Simulation summary

[PBEsol] ScBiO3 (space group R-3, no. 148): atomic volume = 14 Å3/atom [experiment: ScBiO3 (C2): volume 13.73 Å³/atom (diffraction)]
[PBEsol] In2Ge2ScGaSe6 (space group C2, no. 5) (remark: without LO-TO splitting): highest-frequency Γ mode without LO–TO splitting = 214 cm^-1
[MACE-MPA-0 (machine-learned potential)] Co2Ni2GeTi (space group P4mm) (remark: doubtful: it relaxed to a cell whose proportions differ from the given one's by over 8%): enthalpy of formation = -0.2 eV/atom
[optB88-vdW] Cd2PtAg (space group Pmmm, no. 47): DOS within ~0.2 eV of EF = 0.338 states/eV per atom, mean carrier speed at the Fermi energy = 9.546 10⁵ m/s
[PET-OMAD-S (machine-learned potential)] Al3GaC2O2 (space group Fmm2, no. 42), uniaxially strained by -1.6% along [010]: atomic volume = 11 Å3/atom
[LDA] VTaCSe2 (space group P3m1, no. 156), ε_biax = +1.5% in the (11-20) plane: calculated band-gap energy = 0.0 eV
[r²SCAN] Sn3HfO8 (space group Cmmm, no. 65): atomic volume = 12 Å3/atom
[PET-MAD-S 1.6 (machine-learned potential)] Ba4HfSnO8 (space group Cmmm, no. 65): atomic volume = 17 Å3/atom
[B3LYP] CsFeF6 (space group R-3m, no. 166): magnetization M = 0.4 μB/atom
[MACE-MPA-0 (machine-learned potential)] RbTlS5 (space group Cm, no. 8) (remark: doubtful: it relaxed to a cell whose proportions differ from the given one's by over 8%): atomic volume = 33 Å3/atom
[r²SCAN] Ti4Al3 (space group P6/mmm), +1.5% shear strain between [1-100] and [0001]: ⟨dNN⟩ = 2.569 Å, shortest center-to-vertex distance in the Al coordination polyhedron = 2.574 Å, longest Al bond length in the first coordination shell = 2.909 Å
[r²SCAN] Mo2Sn3Pb (space group Fmm2, no. 42): mean interatomic distance between lead and its 15 nearest neighbouring atoms = 3.318 Å
[GLLB-SC] beryllium monoxide (BeO) (space group P4_2/mnm, no. 136): calculated minimum direct band gap = 10.95 eV [experiment: BeO (wurtzite, P63mc): band gap 10.6 eV]
[HSE06] In2Al5As5P2 (space group R3m): calculated minimum direct band gap = 1.858 eV
[PET-OMAD-S (machine-learned potential)] KNa7Se4 (space group P-43m, no. 215): atomic volume = 27 Å3/atom
[HSE06] IrRhZnGa (space group F-43m, no. 216), ε_biax = +1.5% in the (110) plane: DOS within ~0.2 eV of EF = 0.198 states/eV per atom, mean carrier speed at the Fermi energy = 11.39 10⁵ m/s, strain energy = 7.354 meV atom⁻¹, ⟨σ∥⟩ (tension positive) = 5.621 GPa
[rev-vdW-DF2] Cu3Au-type Pt3In (remark: without LO-TO splitting): highest-frequency Γ mode without LO–TO splitting = 181 cm^-1
[WC] Rb4RuO4 (space group C2/m), +1.12% shear strain between [100] and [010]: calculated band-gap energy = 0.2 eV
[rVV10] Si2TeS3 (space group Cm, no. 8): enthalpy of formation = -0.5 eV/atom
[HSEsol] GaAlBSb3 (space group Imm2): electron band mass = 0.15 m_e
[MS2] MgPtCuTl (space group F-43m, no. 216) (remark: doubtful: it includes the strain energy of another functional's geometry): enthalpy of formation = -0.2 eV/atom
[HSE06] InY2AlN4 (space group I-4, no. 82): calculated minimum direct band gap = 3.039 eV
[PBEsol] Ta5VC6 (space group P-3m1, no. 164) (remark: without LO-TO splitting): highest-frequency Γ mode without LO–TO splitting = 697 cm^-1
[PET-OMAD-S (machine-learned potential)] WNbAs2P2 (space group Cm, no. 8): wavenumber of the lowest-lying optical phonon at the Brillouin zone centre (negative if imaginary) = 132.8 cm^-1
[PET-OMat-S (machine-learned potential)] RbNaGa2Si2 (space group P4mm, no. 99) (remark: without LO-TO splitting): highest-frequency Γ mode without LO–TO splitting = 257 cm^-1
[PBEsol] Ba3ZrSnPbO9 (space group P3m1, no. 156): Hill-averaged shear modulus GH = 84.68 GPa, Young's modulus E in the Hill approximation = 212.5 GPa, frequency of the highest optical mode at Γ in the computed cell = 758.4 cm^-1, ν_VRH = 0.255, polycrystalline longitudinal elastic wave velocity vl = 5.929 km/s, polycrystalline shear wave velocity = 3.400 km/s
[rigid-ion Morse (force field)] calcium monoaluminate (CaAl2O4) (space group P2_1/m, no. 11), uniaxially strained by -2.4% along [100]: atomic volume = 10 Å3/atom [experiment: unstrained CaAl2O4 (P21/c): volume 12.73 Å³/atom (diffraction)]
[PET-OMAD-S+D3(BJ) (machine-learned potential)] HfZrS4 (space group P2/m): atomic volume = 21 Å3/atom
[r²SCAN] Pd9AgAu2 (space group P-3m1): enthalpy of formation = -0.1 eV/atom
[HISS] Mg3AlN3 (space group P4/mmm, no. 123): atomic volume = 12 Å3/atom
[GW (G₀W₀@PBEsol)] Ba2ScO3Cl (space group P4/nmm, no. 129): calculated band-gap energy = 4.8 eV
[r²SCAN] BaSrPt2O6 (space group Amm2, no. 38): atomic volume = 13 Å3/atom